monoclinic SrMgPd in P21/c, monoclinic
functional: r2SCAN meta-GGA
width of the hyperbolic range of photon energy: 0.00 eV
chroma C*: 12
lightness L*: 83
redness a*: 1
yellowness b*: 12
least plasma energy over polarisations: 3.61 eV

tetragonal La2CoSb4 in P-4m2, tetragonal
functional: r2SCAN, from the optical spectrum
plasma energy of the free electrons: 3.68 eV

rhombohedral GdBN2 in R-3c, rhombohedral
functional: Boltzmann equation in r2SCAN
remark: without scattering by spins
ratio of the best direction's lattice thermal conductivity to the worst's at 300 K by the Boltzmann equation in r2SCAN: 1.54
lattice thermal conductivity in its worst direction at 300 K by the Boltzmann equation in r2SCAN: 3.91 W/(m K)
mean lattice thermal conductivity at 300 K by the Boltzmann equation in r2SCAN: 4.62 W/(m K)
mean lattice thermal conductivity in r2SCAN at 300 K in grains of 50 nm: 2.8 W/(m K)

triclinic Sr6YMn(BO3)6 in P-1, triclinic, temperature: 300, mass of: Sr, mass: 137.3
functional: Boltzmann equation in r2SCAN+U, with Sr's mass set to 137.3
remark: without scattering by spins
lattice thermal conductivity along b at 300 K by the Boltzmann equation in r2SCAN+U, with one element's mass changed: 1.78 W/(m K)
lattice thermal conductivity along c at 300 K by the Boltzmann equation in r2SCAN+U, with one element's mass changed: 1.70 W/(m K)

cubic Sc2O3 in Ia-3, cubic
functional: r2SCAN0, of the electrons alone, at long wavelengths
birefringence: 0.000
refractive index: 1.939
measured: refractive index 1.994 (at 589 nm)

Ba2InSbO6 in Fm-3m
functional: r2SCAN meta-GGA
volume: 14 Å³/atom

hexagonal SrNi2Ir3 in P6/mmm, hexagonal
functional: r2SCAN meta-GGA
calculated band gap: 0.0 eV

tetragonal CuIn2AsTe2 in I-4m2, tetragonal
functional: r2SCAN+rVV10
lattice thermal conductivity in its best direction at 300 K by the Boltzmann equation in r2SCAN: 9.74 W/(m K)

InGa3As4 in P-43m, (310) surface
functional: r2SCAN+rVV10
surface energy: 0.9 J/m2

cubic Sr3Ti5O12 in Ia-3d, cubic
functional: r2SCAN+U
formation energy: -3.3 eV/atom

Zr2TcIn in P4/mmm
functional: r2SCAN meta-GGA
net magnetic moment: 0.0 μB/atom

tetragonal CuBS2 in I-42d, tetragonal
functional: G0W0 with the Wannier-Mott model (from r2SCAN)
remark: with the binding by the Wannier-Mott model
calculated optical gap by G0W0 and the Bethe-Salpeter equation: 2.50 eV
energy of the lowest direct exciton by G0W0 and the Bethe-Salpeter equation: 2.50 eV
measured: band gap 3.61 eV (powder, UV-Vis diffuse reflectance)

MoTe2 in R3m, temperature: 900, bands: hse06, doping: 21
functional: Boltzmann transport in two models of scattering (r2SCAN's bands fitted to HSE06's, with spin-orbit coupling)
two-signed Seebeck coefficient at 900 K: -135 μV/K

(31-42) rhombohedral In3AsS3 surface in R3m, rhombohedral
functional: r2SCAN+rVV10
surface energy: 0.4 J/m2

(110) cubic YFe4Al surface in F-43m, cubic
functional: r2SCAN meta-GGA
surface energy: 1.7 J/m2

Dy2TeS2 in Immm
functional: HSE06 hybrid DFT
electronic permittivity: 5.88
lowest optical vibration at Γ: 35 cm⁻¹
highest vibration at Γ, with the longitudinal shift: 338 cm⁻¹

LaCu3S3 in R-3
functional: r2SCAN meta-GGA
shear modulus: 33 GPa
Young's modulus: 87 GPa

Sc5SbTe4 in R-3m
functional: vdW-DF3-opt2
density: 5.67 g/cm³
energy above competing phases: -2 meV/atom
states at Fermi level: 0.67 per eV per atom

Zr4CuGe in P4/mcc, spin-orbit: if heavy
functional: r2SCAN with the coupling to phonons
Sommerfeld coefficient γ in r2SCAN, with any correction for spin-orbit coupling: 33.30 mJ/(mol K²)

trigonal TiVPbC in P-3m1, trigonal
functional: r2SCAN meta-GGA
remark: the magnetic order is undecided
largest atomic moment: 0.43 μB
magnetisation: 0.00 T
size of the spin polarisation at Fermi level: 0.00 %
lead of parallel spins over the best other order: -2 meV per magnetic atom

rhombohedral CuScSe2 in R3m, rhombohedral
functional: r2SCAN meta-GGA
net magnetic moment: 0.0 μB/atom

orthorhombic GeIrO4 in Cmmm, orthorhombic
functional: r2SCAN meta-GGA
remark: the magnetic order is undecided
largest atomic moment: 0.36 μB
magnetisation: 0.00 T
size of the spin polarisation at Fermi level: 0.00 %
lead of parallel spins over the best other order: -4 meV per magnetic atom

orthorhombic TcRu2 in Cmcm, orthorhombic
functional: G0W0 from r2SCAN
lifetime of electrons at 2 eV by G0W0: 7.5 fs
inelastic mean free path of electrons at 2 eV by G0W0: 2.5 nm
inelastic mean free path of electrons at 5 eV by G0W0: 2.01 nm
lifetime of holes at 2 eV by G0W0: 7.0 fs
inelastic mean free path of holes at 2 eV by G0W0: 2.4 nm

tetragonal GdZrCo4B4 in P4/mmm, tetragonal
functional: r2SCAN meta-GGA
formation energy: -0.5 eV/atom

cubic LiMgP in P-43m, cubic
functional: r2SCAN meta-GGA
bulk modulus: 51 GPa

rhombohedral ordered ZnSe0.8S0.2 in R3m, rhombohedral, temperature: 900, carriers: holes, doping: 19
functional: r2SCAN's bands with HSE06's correction to the gap (with spin-orbit coupling)
calculated band gap with spin-orbit coupling: 2.26 eV
measured: ZnSe0.8S0.2 (P63mc): band gap 2.84 eV (nanostructure, UV-vis absorption edge)

HfCuAu in P4/nmm
functional: r2SCAN meta-GGA
density: 14.49 g/cm³
energy above competing phases: 102 meV/atom
cohesive energy: 4.89 eV/atom
states at Fermi level: 0.34 per eV per atom

MgZn2S3 in Cmc21, gap: G0W0, wavelength: 589, thickness: 500
functional: r2SCAN+rVV10 with independent particles and G0W0's gap, where absorption reaches 1 per μm
photon energy at which absorption reaches 1 per μm: 4.41 eV

monoclinic CuNiO2 in C2/m, monoclinic
functional: r2SCAN+U
shear modulus: 71 GPa
Young's modulus: 188 GPa

rhombohedral NaBa3RuO6 in R-3c, rhombohedral
functional: HSE06 hybrid DFT
calculated band gap: 2.9 eV

monoclinic BiInS in C2/m, monoclinic
functional: vdW-DF-cx
calculated band gap: 0.2 eV

triclinic MgAuF5 in P-1, triclinic
functional: r2SCAN meta-GGA
net magnetic moment: 0.0 μB/atom